Calculated properties

According to PET-OMAD-S (machine-learned potential), Ca5Au4Ge (space group #123) has a mean atomic volume of 23 Å³ per atom.

According to MS0, ordered Nb3Al0.5Ga0.5 (space group #200) has a mean atomic volume of 17 Å³ per atom.

At the r2SCAN level, PtCo2Cu3 (space group #6) shows a mean atomic volume of 12 Å³ per atom.

According to PBEsol, TaMn4Al3 (space group P4/mmm) has a mean atomic volume of 13 Å³ per atom.

At the r2SCAN level, RhGa4 (space group #114) shows a mean atomic volume of 16 Å³ per atom.

At the HSE06+D3 level, Sb3As5Se12 (space group Pm) shows a mean atomic volume of 26 Å³ per atom.

At the PBEsol level, NaLi2Ca6N3Te3 (space group #12) (remark: doubtful: it relaxed to a cell whose proportions differ from the given one's by over 8%) shows a mean atomic volume of 20 Å³ per atom.

According to r2SCAN, Cu2HgSiS2Te2 (space group #1) has a mean atomic volume of 23 Å³ per atom.

At the SevenNet-0 (machine-learned potential) level, LiAlSi2O6 (space group #21) shows a mean atomic volume of 13 Å³ per atom. In the lab, LiAlSi2O6 (C2/c) shows a volume of 9.73 Å³/atom (297 K, diffraction).

According to PBEsol, YSc3Al2N6 (space group #6) has a mean atomic volume of 11 Å³ per atom.

At the HSE06 level, SiGe3O8 (space group P-4) shows a mean atomic volume of 16 Å³ per atom.

At the PBEsol level, RuPtP (space group F-43m) shows a mean atomic volume of 14 Å³ per atom.

According to r2SCAN, La3Mn4Sn4 (space group #71) (remark: not the ground state) has a mean atomic volume of 25 Å³ per atom.

According to r2SCAN+SOC, Ir2PdSi2 (space group #127) has a mean atomic volume of 14 Å³ per atom.

According to PBEsol, NbCo2B2 (space group Cmc21) has a mean atomic volume of 9 Å³ per atom.

At the r2SCAN+D3(BJ) level, Zr2TaS5Te (space group #8) shows a mean atomic volume of 23 Å³ per atom.

According to MS-PBEl, Zr3Rh2PdAl2In (space group #38) has a mean atomic volume of 18 Å³ per atom.

At the rVV10 level, AsSeCl (space group #12) shows a mean atomic volume of 25 Å³ per atom.

At the PBEsol level, kesterite-type Cu2ZnGeTe4 shows a mean atomic volume of 27 Å³ per atom.

According to r2SCAN, HfZr2NbN4 (space group R-3m) has a mean atomic volume of 12 Å³ per atom.

According to PBEsol, PtCu3 (space group #166) has a mean atomic volume of 13 Å³ per atom.

According to rev-vdW-DF2, Ta2Mo2S3Se5 (space group #8) has a mean atomic volume of 20 Å³ per atom.

According to PET-OMAD-S+D3(BJ) (machine-learned potential), Tl3Ga3Se4Te2 (space group #8) has a mean atomic volume of 27 Å³ per atom.

At the PET-MAD-S 1.6 (machine-learned potential) level, YSc5SiSe3S2 (space group #8) shows a mean atomic volume of 20 Å³ per atom.

According to PBEsol, La3Ni7Cu2 (space group #12) (remark: doubtful: it relaxed to a cell whose proportions differ from the given one's by over 8%) has a mean atomic volume of 15 Å³ per atom.

According to r2SCAN, ordered Zr0.25Ti0.75Ni2 (space group #71) has a mean atomic volume of 13 Å³ per atom.

According to r2SCAN, TaNb3Ti2C6 (space group #12) has a mean atomic volume of 11 Å³ per atom.

At the r2SCAN level, SrAu3Si2 (space group #12) shows a mean atomic volume of 20 Å³ per atom.

According to r2SCAN+rVV10, Ca3HfZr2N6 (space group #12) has a mean atomic volume of 13 Å³ per atom.

At the MACE-MPA-0 (machine-learned potential) level, MnFe3Co (space group Cm) shows a mean atomic volume of 11 Å³ per atom.

At the r2SCAN level, BaCaGa (space group P4/nmm) shows a mean atomic volume of 37 Å³ per atom.

According to r2SCAN, Bi2SO6 (space group #15) has a mean atomic volume of 13 Å³ per atom.